At the r2SCAN level, the (2 1 0) face of orthorhombic ZrPdGe in Pnma (remark: on (210), next to Pd and Zr) shows a barrier to splitting adsorbed H2 in r2SCAN of 0.39 eV, an energy of H2's fragments side by side in r2SCAN of -0.35 eV and a transition-state energy for splitting H2 in r2SCAN of 0.06 eV. At the r2SCAN level, hexagonal Hf₆FeAl₂ in P6̄2m shows an energy of formation of -0.26 eV/atom. At the r²SCAN+D4 level, rhombohedral Sb₄S₃ in R3̄m shows a net moment of 0.00 μB/atom. According to r2SCAN, tetragonal Mn₂CoGe₅ in P4̄n2 has an energy of formation of 0.07 eV/atom. According to r2SCAN, rhombohedral Ti₈N₅ in R3̄m has a net moment of 0.00 μB/atom. According to r²SCAN+rVV10, monoclinic Hf₃Zn₂Ga₁₀Al in C2 (no spin) has an energy of formation of -0.29 eV/atom. At the r2SCAN level, monoclinic hydrazine bisborane in Pc shows a bulk modulus of 14 GPa. At the r2SCAN level, the (1 0 3) face of tetragonal Sc₂CoZn in P4/mmm shows a work function of 3.60 eV. At the r²SCAN+rVV10 level, tetragonal Cs₂HgPdBr₆ in I4/mmm shows a share of the equilibrium shape on {001} of 2.1 %. According to r2SCAN, the (101) surface of Lu12BiSb3O28 in C2/m has an ionization energy of 6.17 eV. According to band alignment (HSE06, as a correction to r²SCAN+rVV10), the (100) surface of Ge3P4 in P-43m has a limiting barrier from silicon by HSE06 of -0.35 eV, a barrier for holes from silicon by HSE06 at the most stable face of -0.07 eV and a barrier for electrons from silicon by HSE06 at the most stable face of -0.35 eV. Experiment gives ZnSnP2 (I-42d) an ionisation energy of 5.2 eV. Experiment gives ZnSnP2 (chalcopyrite, I-42d) an electron affinity of 4.25 eV. At the r²SCAN+rVV10 level, the (1 1 0) face of chalcopyrite-type zinc tin phosphide (remark: about 0.4 eV less on a face of like energy) shows a semilocal electron affinity of 4.08 eV and a semilocal ionisation energy of 5.36 eV. According to r²SCAN+rVV10, rhombohedral V₂Mo₂O₁₁ in R3̄m has a shear modulus of 32 GPa and a Young's modulus of 82 GPa. At the r²SCAN+rVV10, without spin-orbit coupling, at 300 K level, monoclinic CaGeSe₂ in P2₁/c shows a density-of-states mass of the electrons of 0.49 mₑ and a density-of-states mass of the holes of 0.39 mₑ. According to DD-r²SCANH with spin-orbit coupling, La3ScO6 in R-3 has a calculated band gap of 6.59 eV. At the r²SCAN+rVV10 level, the (1 1 1̄) face of monoclinic HZO in P2₁/c shows a semilocal electron affinity of 3.44 eV and a semilocal ionisation energy of 7.72 eV.